compound & symmetry & case & experiment & functional & remark & result \\
\hline
hexagonal WSi2 & P6222, No. 180 & under uniaxial strain of +1.6% in the [1-100] direction & - & HSE06 & - & calculated direct gap E_g,dir 1.059 eV \\
Mg2PbCl6 & P-31m, No. 162 & - & - & RS-DDH & - & calculated direct gap E_g,dir 6.256 eV \\
NiAs-type BaO & P63/mmc & -3% biaxial strain in the (10-10) plane, other dimensions held & unstrained BaO (NaCl type, Fm-3m): smallest direct gap 3.98 eV (single crystal, 2 K, direct gap at X point) & HSE06 & - & calculated direct gap E_g,dir 3.774 eV; strain energy 22.88 meV/atom; direction-averaged in-plane stress σ_ip (positive for tension) -6.083 GPa \\
HgZn3STe3 & R3m & +0.75% biaxial strain in the (0001) plane & - & HSE06 & - & calculated direct gap E_g,dir 0.592 eV \\
4H-Ge & P63/mmc, No. 194 & sheared by +1.5% between the [11-20] and [1-100] axes & - & r2SCANh & - & calculated direct gap E_g,dir 0.630 eV; median optical excitation energy 3.970 eV \\
Ca2PbO3 & P-3m1, No. 164 & - & - & HSE06 & - & calculated direct gap E_g,dir 3.209 eV; orientationally averaged effective hole mass (harmonic average) 0.742 m_0 \\
Bi3AsTe6 & R3m & - & - & r2SCAN+rVV10 & - & calculated direct gap E_g,dir 0.431 eV \\
C20H12F2N4O4 & C2/c, No. 15 & (100)-plane biaxial strain: +1% & - & rVV10 & - & calculated direct gap E_g,dir 1.472 eV \\
Mg3Be2Se4Te & Imm2 & - & - & HISS+SOC & - & calculated direct gap E_g,dir 2.640 eV \\
CsRb3P2Br10 & Pmm2 & - & - & HSE06 & - & calculated direct gap E_g,dir 3.415 eV; Voigt–Reuss–Hill shear modulus 5.12 GPa; aggregate Young's modulus Y (VRH) 12.96 GPa; Poisson's ratio from the Hill-averaged bulk and shear moduli 0.266; longitudinal acoustic velocity (polycrystalline average) 2.167 km/s; transverse sound velocity v_t of the polycrystalline aggregate 1.223 km/s \\
Sr2FeCuO4 & C2/m, No. 12 & P = 1.5 GPa & - & PBEsol & doubtful: the gap is so narrow that the bands may be crossed or inverted & calculated direct gap E_g,dir 0.327 eV \\
Sb2SSe2 & P-3m1, No. 164 & - & Sb2SSe2 (alloy, Pnma): band gap 1.25 eV (nanostructure, optical absorption) & HSE06+D3(BJ) & - & calculated direct gap E_g,dir 0.391 eV \\
PdS5 & C2/m, No. 12 & - & - & HSE06 & - & calculated direct gap E_g,dir 1.323 eV \\
Ag6SbPSe6 & R3 & on the lattice of Ag6SbPS6 & - & r²SCAN & - & calculated direct gap E_g,dir 1.008 eV \\
W2Mo2Se3Te5 & Cm, No. 8 & P = 2 GPa & - & GW (G0W0 from r2SCAN) & - & calculated direct gap E_g,dir 1.377 eV \\
HfZrTiSe6 & Cm, No. 8 & - & - & HSE06+D3(BJ) & - & calculated direct gap E_g,dir 0.755 eV \\
K5H4Br & R-3m, No. 166 & - & - & TPSS & - & calculated direct gap E_g,dir 4.031 eV \\
BaSrSnS4 & I4mm & - & - & r²SCAN & - & calculated direct gap E_g,dir 1.077 eV \\
C5H4As2O3Se2 & P-1, No. 2 & P = 2 GPa & - & evGW0@PBEsol & - & calculated direct gap E_g,dir 2.866 eV \\
CdN3 & P21/c, No. 14 & P = 12 GPa & - & SG4 & - & calculated direct gap E_g,dir 0.603 eV \\
BaRhO6Br & P312, No. 149 & lattice fixed to that of BaRhO6I & - & B1WC & - & calculated direct gap E_g,dir 1.736 eV \\
C4H12I4N2 & P-1, No. 2 & P = 8 GPa & - & HSE06 & doubtful: the cell isn't fully relaxed & calculated direct gap E_g,dir 2.454 eV \\
Cd3MgS3Se & Amm2 & - & - & r2SCANh & - & calculated direct gap E_g,dir 2.294 eV; median optical excitation energy 6.891 eV \\
C4H5N3O5 & P-1 & -3.6% biaxial strain in the (001) plane & - & DSH & - & calculated direct gap E_g,dir 5.380 eV \\